| Crystal | Symmetry | System | Functional | Remark | Result | experiment |
|---|---|---|---|---|---|---|
| C5H10N2Te2 | C2/c | at 2 GPa | HSE06+D3(BJ) | - | calculated minimum direct energy gap 2.085 eV; direction-averaged hole mass mh (harmonic mean) 0.755 mₑ | - |
| Ni3Co4Ga | P4/mmm | - | PBEsol+DMFT | - | maximum long-time d-shell magnetic moment in the paramagnetic phase 0.895 Bohr magnetons; largest equal-time local magnetic moment of any d shell 1.617 Bohr magnetons; quasiparticle mass renormalization 2.360 | - |
| BaSb3 | P21/c | -2.4% biaxial strain in the (001) plane | HSE | - | calculated VBM–CBM gap 0.9 eV | - |
| AlCo3 | Pm-3m | - | EAM (force field) | - | cell volume per atom 12 A^3/atom | - |
| Rb2AsSnH | P21/m | - | DFT-LDA | - | calculated minimum direct energy gap 0.355 eV | - |
| TiSi2-type TiGe2 | - | uniaxially strained by +3% along [100] | GGA-PBEsol | - | N(E) within ~0.2 eV of EF 0.354 states/eV per atom; strain-induced change in total energy 8.762 meV per atom; uniaxial stress (+ tensile, − compressive) 6.023 GPa | - |
| CoAgPtNiAl4 | Pmmm | - | rMS-RPBEl | doubtful: it includes the strain energy of another functional's geometry | enthalpy of formation -0.6 eV atom⁻¹ | - |
| Rb2LiCrI6 | P-3m1 | (0001)-plane biaxial strain: -2.25%, cell clamped out of plane | HSE | - | net spin moment 0.3 Bohr magnetons per atom | - |
| PdAsSe | P213 | - | r²SCAN | - | enthalpy of formation -0.4 eV atom⁻¹ | - |
| Pd2Co3In2 | C2/m | - | DFT-LDA | - | net spin moment 0.6 Bohr magnetons per atom | - |
| CoCuBi | F-43m | - | GGA-PBEsol | - | enthalpy of formation 0.6 eV atom⁻¹ | - |
| Cu2SO3 | P21/c | +0.8% biaxial strain in the (010) plane | r²SCAN | - | maximum distance from S to its first-shell neighbors 1.536 Å; ε⊥ (normal to the (010) plane) -0.749 % | - |
| Co2O3 | Ia-3 | - | MACE-MPA-0 (machine-learned potential) | - | aggregate compressional wave velocity VP 5.524 km s⁻¹; vt (polycrystal) 2.958 km s⁻¹; ΘD (elastic) 457.8 K | - |
| Ge3SnSe2Te2 | P4mm | - | PET-OMat-S (machine-learned potential) | - | cell volume per atom 27 A^3/atom | - |
| CdGePAs | P1 | - | HSE | - | ΔE vs. Cc order 2.867 meV per atom | - |
| HfZr3Pb2As2 | P-6m2 | - | HSE | - | N(E) within ~0.4 eV of EF 0.595 states/eV per atom | - |
| CaBi2S4 | R-3m | - | r2SCAN+D4 | doubtful: it includes the strain energy of another functional's geometry | enthalpy of formation -1.0 eV atom⁻¹ | - |
| Rb2Na2AuBr2Cl | P2/m | - | HSE | doubtful | direction-averaged hole mass mh (harmonic mean) 0.990 mₑ | - |
| Cu2Sn2P3Sb | C2 | - | MACE-MPA-0 (machine-learned potential) | - | cell volume per atom 24 A^3/atom | - |
| Sc6P2SbAs3 | Cm | - | r²SCAN | - | theoretical density 4.538 g/cm^3; mean distance to the closest neighbouring atom 2.704 Å; unit-cell edge length a 20.23 Å; cell parameter along the b axis 3.864 Å; c lattice constant 6.728 Å; angle β between the conventional lattice vectors a and c 109.3 ° | - |
| Ba2CoPtN | P4/mmm | at 6 GPa | OFR2 | - | N(E) within ~0.4 eV of EF 0.347 states/eV per atom; maximum spin magnetic moment on a single atom 0.938 Bohr magnetons | - |
| Np3Se4 | I-43d | - | GGA-PBEsol | - | cell volume per atom 22 A^3/atom | volume 24.56 Å³/atom (diffraction) |
| Cu2AuGaSe4 | I-42m | biaxially strained by +2% in the (100) plane | PBEsol+DMFT | - | maximum long-time d-shell magnetic moment in the paramagnetic phase 0.014 Bohr magnetons; largest equal-time local magnetic moment of any d shell 0.370 Bohr magnetons; quasiparticle mass renormalization 1.004 | - |
| MnFe3Co2Ni2 | Amm2 | under 15 GPa pressure | GGA-PBEsol | - | cell volume per atom 10 A^3/atom | - |